DFT results

| Crystal | Space group | Case | Theory | Remark | Result | expt. |
|---|---|---|---|---|---|---|
| Au2Cu2SnSb | I4mm | - | PET-OMat-S (machine-learned potential) | - | stiffness matrix element C44 28.02 GPa; Poisson's ratio νH in the Hill approximation 0.367; longitudinal sound velocity vl (polycrystalline) 3.324 km/s; speed of sound (shear waves, polycrystal) 1.524 km/s; θD^el 191.9 K | - |
| tetragonal Ni2TlAl | P4/mmm | - | MACE-MPA-0 (machine-learned potential) | - | stiffness matrix element C44 69.23 GPa; Poisson's ratio νH in the Hill approximation 0.355; longitudinal sound velocity vl (polycrystalline) 4.261 km/s; speed of sound (shear waves, polycrystal) 2.018 km/s; θD^el 277.2 K | - |
| Sr2HfNbO6 | P4/mmm | on the lattice of Ba2HfNbO6 | SevenNet-0 (machine-learned potential) | - | stiffness matrix element C44 52.27 GPa | - |
| trigonal MgCuZnO3 | P3m1 | - | MACE-MPA-0 (machine-learned potential) | - | stiffness matrix element C44 25.49 GPa | - |
| trigonal GeSi2 | P-3m1 | - | PET-MAD-S 1.6 (machine-learned potential) | - | stiffness matrix element C44 44.83 GPa | - |
| rhombohedral Ni3In2 | R-3m | - | PET-OMat-S (machine-learned potential) | - | stiffness matrix element C44 36.95 GPa | - |
| hexagonal In2GaAlSe6 | P-6m2 | - | DFT-PBEsol | doubtful | stiffness matrix element C44 29.48 GPa; Poisson's ratio νH in the Hill approximation 0.364; longitudinal sound velocity vl (polycrystalline) 4.072 km/s; speed of sound (shear waves, polycrystal) 1.883 km/s; θD^el 217.9 K | - |
| tetragonal zirconium silicon telluride | P4/nmm | - | PET-MAD-S 1.6 (machine-learned potential) | doubtful: it relaxed to a cell whose proportions differ from the given one's by over 8% | stiffness matrix element C44 18.27 GPa; Poisson's ratio νH in the Hill approximation 0.171; longitudinal sound velocity vl (polycrystalline) 3.442 km/s; speed of sound (shear waves, polycrystal) 2.169 km/s; θD^el 249.1 K | - |
| tetragonal YGaN2 | P4/mmm | - | PET-MAD-S 1.6 (machine-learned potential) | - | stiffness matrix element C44 113.7 GPa | - |
| In3Al3AsSb5 | P3m1 | - | PET-MAD-S 1.6 (machine-learned potential) | - | stiffness matrix element C44 21.90 GPa; Poisson's ratio νH in the Hill approximation 0.287; empirically estimated Vickers hardness 3.649 GPa; longitudinal sound velocity vl (polycrystalline) 4.041 km/s; speed of sound (shear waves, polycrystal) 2.209 km/s; θD^el 233.5 K | - |
| trigonal ZrV2N3 | P-3m1 | - | PET-OMAD-S (machine-learned potential) | - | stiffness matrix element C44 171.8 GPa | - |
| InTe | P-6m2 | - | PET-MAD-S 1.6+D3(BJ) (machine-learned potential) | - | stiffness matrix element C44 9.83 GPa | - |
| tetragonal NbTaC2 | P4/mmm | constrained to the ZrTaC2 lattice | PET-OMAD-S (machine-learned potential) | - | stiffness matrix element C44 101.9 GPa; Poisson's ratio νH in the Hill approximation 0.269; longitudinal sound velocity vl (polycrystalline) 6.124 km/s; speed of sound (shear waves, polycrystal) 3.445 km/s; θD^el 502.6 K | - |
| rhombohedral Ga3AlS6 | R3 | - | MACE-MPA-0 (machine-learned potential) | - | stiffness matrix element C44 15.17 GPa; Poisson's ratio νH in the Hill approximation 0.379; longitudinal sound velocity vl (polycrystalline) 5.572 km/s; speed of sound (shear waves, polycrystal) 2.463 km/s; θD^el 312.7 K | - |
| ScYAlN3 | P3m1 | on the lattice of ScInAlN3 | PET-MAD-S 1.6 (machine-learned potential) | - | stiffness matrix element C44 165.1 GPa | - |
| β-brass (ZnCu) | - | - | DFT-PBEsol | - | stiffness matrix element C44 97.89 GPa; Poisson's ratio νH in the Hill approximation 0.369 | C44 82.4 GPa (experiment), Poisson's ratio 0.356 (298 K, adiabatic, Hill average of single-crystal elastic constants, ultrasonic) |
| SiGe9 | R3m | - | SevenNet-0 (machine-learned potential) | - | stiffness matrix element C44 15.71 GPa; Poisson's ratio νH in the Hill approximation 0.354; empirically estimated Vickers hardness 2.400 GPa; longitudinal sound velocity vl (polycrystalline) 3.806 km/s; speed of sound (shear waves, polycrystal) 1.808 km/s; θD^el 212.1 K | - |
| tetragonal Ag2CdSiSe4 | I-4 | - | PET-MAD-S 1.6 (machine-learned potential) | - | stiffness matrix element C44 15.69 GPa; Poisson's ratio νH in the Hill approximation 0.389; longitudinal sound velocity vl (polycrystalline) 3.517 km/s; speed of sound (shear waves, polycrystal) 1.502 km/s; θD^el 171.2 K | - |
| cubic WNi2Al | Fm-3m | - | DFT-PBE | - | stiffness matrix element C44 106.2 GPa; Poisson's ratio νH in the Hill approximation 0.396 | - |
| trigonal MnHgS2 | P3m1 | - | MACE-MPA-0 (machine-learned potential) | not the ground state | stiffness matrix element C44 11.35 GPa | - |
| trigonal Ni3Ag2Cu3Al4 | P3m1 | - | MACE-MPA-0 (machine-learned potential) | - | stiffness matrix element C44 33.66 GPa; Poisson's ratio νH in the Hill approximation 0.390; longitudinal sound velocity vl (polycrystalline) 4.676 km/s; speed of sound (shear waves, polycrystal) 1.985 km/s; θD^el 281.3 K | - |
| hexagonal Sc3V3N8 | P-6 | - | PET-OMAD-S (machine-learned potential) | - | stiffness matrix element C44 22.25 GPa; Poisson's ratio νH in the Hill approximation 0.457 | - |
| rhombohedral RuNiSi4 | R-3m | - | MACE-MPA-0 (machine-learned potential) | - | stiffness matrix element C44 21.35 GPa; Poisson's ratio νH in the Hill approximation 0.443; longitudinal sound velocity vl (polycrystalline) 5.830 km/s; speed of sound (shear waves, polycrystal) 1.861 km/s; θD^el 259.5 K | - |
| rhombohedral ZnB2ZrO6 | R-3 | - | MACE-MPA-0 (machine-learned potential) | - | stiffness matrix element C44 47.11 GPa; Poisson's ratio νH in the Hill approximation 0.305; longitudinal sound velocity vl (polycrystalline) 7.035 km/s; speed of sound (shear waves, polycrystal) 3.725 km/s; θD^el 568.8 K | - |
| trigonal CdZn3S2Se2 | P3m1 | - | SevenNet-l3i5 (machine-learned potential) | - | stiffness matrix element C44 16.97 GPa; Poisson's ratio νH in the Hill approximation 0.344; longitudinal sound velocity vl (polycrystalline) 4.231 km/s; speed of sound (shear waves, polycrystal) 2.062 km/s; θD^el 241.4 K | - |
| B2 MgAg | - | - | DFT-PBEsol | - | stiffness matrix element C44 55.96 GPa | C44 47.55 GPa (beta', single crystal, 300 K) |
| hexagonal In2GaAlS6 | P-6m2 | - | SevenNet-l3i5 (machine-learned potential) | - | stiffness matrix element C44 34.43 GPa | - |
| MgZnO2 | R3m | - | PET-OMAD-S (machine-learned potential) | - | stiffness matrix element C44 35.97 GPa | - |
| InSc4N5 | R-3m | - | PET-OMat-S (machine-learned potential) | - | stiffness matrix element C44 106.3 GPa; Poisson's ratio νH in the Hill approximation 0.227; longitudinal sound velocity vl (polycrystalline) 8.295 km/s; speed of sound (shear waves, polycrystal) 4.929 km/s; θD^el 713.2 K | - |
| rhombohedral ScGaO3 | R32 | - | SevenNet-l3i5 (machine-learned potential) | - | stiffness matrix element C44 66.66 GPa; Poisson's ratio νH in the Hill approximation 0.320; longitudinal sound velocity vl (polycrystalline) 7.566 km/s; speed of sound (shear waves, polycrystal) 3.897 km/s; θD^el 583.9 K | - |
| hexagonal Ta2V2CN3 | P-6m2 | - | PET-OMAD-S (machine-learned potential) | - | stiffness matrix element C44 207.9 GPa; Poisson's ratio νH in the Hill approximation 0.282; longitudinal sound velocity vl (polycrystalline) 6.917 km/s; speed of sound (shear waves, polycrystal) 3.812 km/s; θD^el 592.5 K | - |
| rhombohedral BeMg3Hg3S7 | R3m | - | PET-OMat-S (machine-learned potential) | - | stiffness matrix element C44 16.83 GPa | - |